DFT results

With r²SCAN, we obtain for Zn2Ga3Al [Cmmm] a cell volume per atom of 16.9 A^3/atom.
Calculations on YCo3H2 [R-3m] with r²SCAN yield a cell volume per atom of 10.8 A^3/atom.
Calculations on C6H4Cl2CuN2 [P21/c] with r2SCAN+rVV10 yield a cell volume per atom of 13.0 A^3/atom. As measured, it has a volume of 13.65 Å³/atom (298 K, diffraction).
With r²SCAN, we obtain for HfTcPtAl [F-43m] a cell volume per atom of 15.8 A^3/atom.
Calculations on Ag2As2Se5 [C2/m] with r2SCAN+rVV10 yield a cell volume per atom of 25.4 A^3/atom.
Calculations on CuGeAsSe [R3m] with r²SCAN yield a cell volume per atom of 21.7 A^3/atom.
Calculations on Mg2ScTa3N6 [C2/m] with r²SCAN yield a cell volume per atom of 10.5 A^3/atom.
Calculations on K2MgHf2Se6 [C2/m] with r2SCAN+rVV10 yield a cell volume per atom of 27.3 A^3/atom.
With r2SCAN+rVV10, we obtain for Cs3AsSe4 [Pnma] a cell volume per atom of 37.6 A^3/atom.
Calculations on ordered FeSe0.5S0.5 [P4mm] with r2SCAN+rVV10 yield a cell volume per atom of 19.6 A^3/atom.
With r²SCAN, we obtain for Y4AuS2 [Cmcm] a cell volume per atom of 24.2 A^3/atom.
Calculations on Sr3Ag2Au3 [Cmcm] with r²SCAN yield a cell volume per atom of 26.3 A^3/atom.